Simulation summary

CHGNet 0.3.0 (machine-learned potential) gives Ga2BAs3 (P3m1, No. 156) a modulus of rigidity (Hill average) of 15.57 GPa, a Young's modulus (Voigt–Reuss–Hill average) of 43.84 GPa, a c11 of 93.39 GPa, a c12 of 66.03 GPa, a c13 of 69.51 GPa and a c33 of 124.0 GPa. DFT-PBEsol gives wurtzite gallium arsenide (P6_3mc, No. 186) (-2.4% strain applied along the [1-100] axis) an average strain perpendicular to the loading direction of 0.585 %. MACE-MPA-0 (machine-learned potential) gives Sr2ZrNbO6 (P4/mmm, No. 123) an atomic volume of 14 A^3/atom. PBE+U gives Sr2MnSi2O8 (P4bm) an atomic volume of 14 A^3/atom. DFT-PBE gives dicobalt silicide (Pnma, No. 62) (nonmagnetic calculation) a DOS near EF (about ±0.4 eV) of 1.039 states/eV per atom and a ΔE vs. the FM-initialized calculation of 5.01 meV per Co atom. DFT-PBEsol gives CdZnS2 (P-4m2) (at 1.5 GPa) an atomic volume of 21 A^3/atom. DFT-r2SCAN predicts that BaSrAsCl (P4/mmm, No. 123) has a modulus of rigidity (Hill average) of 22.76 GPa, a Young's modulus (Voigt–Reuss–Hill average) of 56.55 GPa, a c11 of 66.14 GPa, a c12 of 30.18 GPa, a c13 of 8.62 GPa and a c33 of 102.7 GPa. DFT-PBE predicts that α-ferrous sulfate (+1.2% strain applied along the [100] axis) has a largest atomic spin magnetic moment of 3.339 Bohr magnetons, an elastic strain energy of 0.570 meV atom⁻¹ and an applied uniaxial stress (σ > 0 for tension) of 1.043 GPa. In experiments on unstrained FeSO4 (CrVO4 type, Cmcm), the ordered moment is 4.1 μB (for Fe). DFT-PBEsol predicts that Na2Mg2CS (P4mm) (+0.75% biaxial strain in the (001) plane) has an atomic volume of 18 A^3/atom. DFT-PBEsol predicts that RbBe2BO3F2 (R32, No. 155) has an atomic volume of 13 A^3/atom. When it is measured, the volume is 12.53 Å³/atom (293 K, diffraction). MACE-MPA-0 (machine-learned potential) predicts that TaNb3C4 (Pmmm) has an atomic volume of 11 A^3/atom. PBE+D3(BJ) predicts that germanium difluoride (Pnma, No. 62) (+0.75% equibiaxial strain in (001)) has an electron band mass of 1.04 m_0. DFT (LDA) predicts that bcc Fe (Im-3m) has a B0 of 252 GPa. Measurements on it find a bulk modulus of 170 GPa (α). MACE-MPA-0 (machine-learned potential) gives Na6Te5O (P31m, No. 157) an E_form of -0.8 eV/atom. PBE0@PBE gives YLiOTe (P3m1, No. 156) a computed energy gap of 1.9 eV. DFT-PBE predicts that MgCuPCl (Pmm2) (-0.75% uniaxial strain along [100]) has a DOS near EF (about ±0.2 eV) of 0.249 states/eV per atom, an average Fermi velocity of 4.739 10⁵ m/s, an elastic strain energy of 0.260 meV atom⁻¹ and an applied uniaxial stress (σ > 0 for tension) of -0.380 GPa. DFT-PBE gives YNbO4 (Cmmm) (at 7.5 GPa) a harmonic average of the effective mass of holes over crystal directions of 2.244 m_0. PET-MAD-S 1.6 (machine-learned potential) predicts that ZrSnS4 (P-4m2, No. 115) has an atomic volume of 22 A^3/atom. LAK predicts that CaCuP (P6_3/mmc, No. 194) ((0001)-plane biaxial strain: +1.5%, cell clamped out of plane) has a computed energy gap of 0.3 eV. As measured, CaCuP (hexagonal, planar Cu-P sheets, P63/mmc) has a band gap of 0.9 eV (film, optical transmission and reflection). MACE-MPA-0 (machine-learned potential) predicts that Cs2OsCl3Br3 (Fmm2) has an E_form of -1.2 eV/atom. DFT (LDA) predicts that GeSiCSn (Cm, No. 8) (-0.75% equibiaxial strain in (001)) has a computed energy gap of 0.0 eV. HSE06@PBE gives Al4As3Sb (Cm, No. 8) (+0.5% equibiaxial strain in (010)) a computed minimum direct band gap of 1.565 eV. PBE+U predicts that Cd3VRhO6 (P-1) has a largest atomic spin magnetic moment of 1.910 Bohr magnetons. DFT-r2SCAN predicts that MgCdZn2S4 (P3m1, No. 156) (-1% equibiaxial strain in (0001)) has a strain perpendicular to the (0001) plane of 0.722 %.